HfTiO4 (space group I-4m2), +2.4% biaxial strain in the (001) plane, other dimensions held
functional: HSEsol
computed smallest direct gap: 3.854 eV

TiRuO3 (space group R3c), at 7.5 GPa
functional: r²SCAN
computed smallest direct gap: 0.594 eV

rutile tin(IV) oxide
functional: GW (G₀W₀@PBE)
computed smallest direct gap: 1.962 eV
experimental value: band gap = 3.8 eV (rutile, powder, UV-vis-NIR diffuse reflectance)

N4 Si2 Zr1 (space group Pm), same cell size and shape as GeSi2N4
functional: GLLB-SC
computed smallest direct gap: 3.255 eV

O9 Pb3 Sn1 Ti2 (space group P4mm), (001)-plane biaxial strain: -0.75%
functional: r²SCAN
computed smallest direct gap: 2.655 eV

Cl2 K5 P1 S4 (space group Amm2)
functional: LAK
computed smallest direct gap: 3.304 eV

Al2 As2 Ga1 P1 (space group P3m1), ε = +1% along [0001], all other strain components zero
functional: GW (G₀W₀@LDA)
computed smallest direct gap: 1.863 eV

Al2 In4 P3 Sb3 (space group P3m1), +2.25% strain applied along the [0001] axis
functional: PBE0
computed smallest direct gap: 0.732 eV